First-principles data

Compound & Space group & Case & experiment & Functional & Remark & Result \\
\hline
LiSrAs & P-6m2 & - & - & HSE & - & computed least direct gap 1.50 eV \\
CsAs2F7 & C2 & - & - & DD-r2SCANH with spin-orbit coupling & - & computed band gap 9.37 eV \\
LuScS$_{2}$ & Pmmn, orthorhombic & - & - & isotropic Eliashberg theory in PBEsol & - & superconducting temperature by isotropic Eliashberg theory 5.4 K \\
BIBO (BiB$_{3}$O$_{6}$) & - & - & - & HSE06 with spin-orbit coupling & - & excess of the least direct gap over the band gap with spin-orbit coupling in HSE06 0.14 eV; valley splitting of the valence edge in HSE06 64 meV \\
GaGe$_{4}$SCl & R3m, rhombohedral & - & - & vdW-DF3-opt2 & - & formation energy -0.33 eV/atom \\
KCu2S2 & I4/mmm & - & - & r²SCAN & - & resistivity at 300 K of a square wire 8 nm wide in r2SCAN 52.2 μΩ cm \\
beta-MgMoO$_{4}$ & - & - & band gap = 4.97 eV (single crystal, optical absorption edge) & G0W0 with the Bethe-Salpeter equation (from r2SCAN) & - & computed optical gap by G0W0 and the Bethe-Salpeter equation 4.21 eV; energy of the lowest direct exciton by G0W0 and the Bethe-Salpeter equation 4.26 eV; computed binding energy of the exciton that the optical gap counts 2.24 eV \\
olivine-type BeAl$_{2}$O$_{4}$ & - & - & band gap = 9.0 eV (approximate value) & HSE & - & computed band gap 8.33 eV \\
NaLaZr$_{2}$O$_{6}$ & Pmc2$_{1}$, orthorhombic & - & - & r²SCAN & - & volume 13.4 Å³/atom \\
BaIn$_{2}$P & P4/nmm, tetragonal & - & - & r²SCAN & - & net magnetic moment 0.00 μB/atom \\
Y$_{3}$Ru$_{2}$Te$_{2}$ & R$\bar{3}$m, rhombohedral & - & - & r²SCAN & the magnetic order is undecided & net magnetic moment 0.17 μB/atom \\
YBiAl2O6 & R3 & - & - & HSE & - & net magnetic moment 0.00 μB/atom \\
ullmannite (NiSbS) & - & - & density = 6.65 g/cm³ (ullmannite, specific gravity of mineral) & r²SCAN & - & density 6.76 g/cm³; energy above competing phases -12 meV/atom; cohesive energy 3.73 eV/atom; states at Fermi level 0.40 per eV per atom \\
F$_2$I$_3$Ir & P2/m & spin polarization neglected & - & rev-vdW-DF2 & - & volume 25.2 Å³/atom \\
CsMgH3 & P63/mmc & - & - & r²SCAN & - & net magnetic moment 0.00 μB/atom \\
SrGd2B2N4 & Immm & - & - & r²SCAN & - & density 6.77 g/cm³; energy above competing phases 46 meV/atom; cohesive energy 6.02 eV/atom; states at Fermi level 0.20 per eV per atom \\
K$_{2}$Ti$_{2}$O$_{5}$ & C2/m, monoclinic & - & - & HSE & - & computed band gap 5.19 eV \\
Pd$_{2}$CuH$_{3}$ & Immm, orthorhombic & - & - & r²SCAN & - & net magnetic moment 0.00 μB/atom \\
KCu3S2 & C2/m & - & - & GGA-PBE & - & density-of-states mass of the holes 1.869 mₑ; holes' distance to the next band at their edge 0.40 eV \\
K$_{3}$Lu(BO$_{3}$)$_{2}$ & P$\bar{3}$m1, trigonal & - & - & r²SCAN & - & density 3.88 g/cm³; energy above competing phases -34 meV/atom; cohesive energy 5.71 eV/atom \\
gamma-TeO$_{2}$ & P2$_{1}$2$_{1}$2$_{1}$, orthorhombic & - & - & r²SCAN & - & mean electron effective mass 0.79 m_e \\
TiP$_{2}$ & Pnma, orthorhombic & - & - & time-dependent LDA & - & main peak of electron energy loss by TDDFT 21.0 eV \\
SrCa(TeO3)2 & P1 & - & - & r²SCAN & - & density 4.80 g/cm³; energy above competing phases 58 meV/atom; cohesive energy 4.61 eV/atom \\
Ca$_{3}$FeAs$_{3}$ & Pnma, orthorhombic & - & - & r2SCAN, averaged at 300 K & - & mean hole mass 3.46 mₑ \\
antiperovskite Mg$_{3}$AsN & - & - & - & r²SCAN & - & formation energy -0.88 eV/atom \\
Hf2TiN & Amm2 & - & - & r²SCAN & - & computed band gap 0.00 eV \\
Tl2TiO3 & P21/m & - & - & HSE & - & computed least direct gap 3.12 eV; computed band gap with spin-orbit coupling 2.82 eV \\
ThS$_{2}$ & P$\bar{6}$2m, hexagonal & - & ThS2 (Pnma): formation enthalpy = -626.3 kJ/mol (298 K) & r²SCAN & - & formation energy -2.29 eV/atom \\
RbY$_{2}$CuS$_{4}$ & Cmcm, orthorhombic & - & - & HSE & - & computed band gap 2.05 eV \\
ZnBe3Te4 & P-4m2 & - & - & r²SCAN & - & net magnetic moment 0.00 μB/atom \\
Cs$_{2}$TeS$_{2}$ & Cmc2$_{1}$, orthorhombic & - & - & r2SCAN+rVV10 & - & lowest optical vibration at Γ 34 cm⁻¹; highest vibration at Γ, with the longitudinal shift 346 cm⁻¹ \\
CuScS$_{2}$ & P3m1, trigonal & - & - & r2SCAN, for one domain at 0 K & - & size of the longitudinal piezoelectric coefficient d along c 0.1 pC/N \\